Simulation summary

## L21 Co<sub>2</sub>FeGe
LAK results
volume per atom: 12.2 A^3/atom

## orthorhombic SmBiW<sub>2</sub>O<sub>9</sub> (Pnma)
HSE06+D3 results
remark: 4f levels left out
calculated E<sub>g</sub>^dir: 4.51 eV

## CrVO4-type indium vanadate, at the r²SCAN equilibrium geometry
an optimally tuned hybrid with spin-orbit coupling results
calculated E<sub>g</sub>^dir: 5.34 eV

## spinel sodium molybdate
PBE+D3 results
calculated E<sub>g</sub>^dir: 4.41 eV
experiment: optical gap = 4.57 eV (absorption edge from [F(R)hv]^2 plot, UV-Vis diffuse reflectance)

## K2FeGe3Se8 (P21)
HSEsol results
E<sub>form</sub>: -0.67 eV atom⁻¹

## rock-salt magnesium sulfide
r2SCANh results
volume per atom: 17.6 A^3/atom
experiment: volume = 17.61 Å³/atom (diffraction)

## orthorhombic antimony selenoiodide (Pnma), r2SCAN+rVV10 optimized structure
HSE results
calculated E<sub>g</sub>^dir: 2.05 eV

## filled skutterudite PrFe<sub>4</sub>P<sub>12</sub>
OFR2 results
remark: 4f moments left out
net spin moment: 0.00 μB per atom